PtGe2 (Fm-3m) | SCAN | volume: 17.5 Å³/atom; vs lab value: PtGe2 (Pnnm): volume = 17.39 Å³/atom (diffraction)
SrAg2Se2 (P-3m1) | PBEsol | elastic Debye temperature: 189.9 K
AgCuZnPbSe4 (I-4) | LAK | calculated band gap: 0.00 eV
AgCu2VSe4 (P-42m) | PET-OMAD-S (machine-learned potential) (remark: without LO-TO splitting) | top optical phonon: 332 cm-1
Au2CrO2 (P-3m1), ε_biax = -1% in the (0001) plane | r2SCAN | volume: 12.9 Å³/atom
CaC2N2SeS (P-1) | M08-SO | calculated band gap: 6.38 eV
TiMo3Se2Te6 (P3m1) | LDA (remark: doubtful: it includes the strain energy of another functional's geometry) | energy of formation: -0.41 eV/atom
zeta′-Au5Sn, under uniaxial strain of +0.75% in the [0001] direction | PBEsol (remark: doubtful: the k-mesh, or the interpolation on it, may be too coarse) | energy relative to the unstrained cell: 0.364 meV/atom | uniaxial stress, positive in tension: 0.955 GPa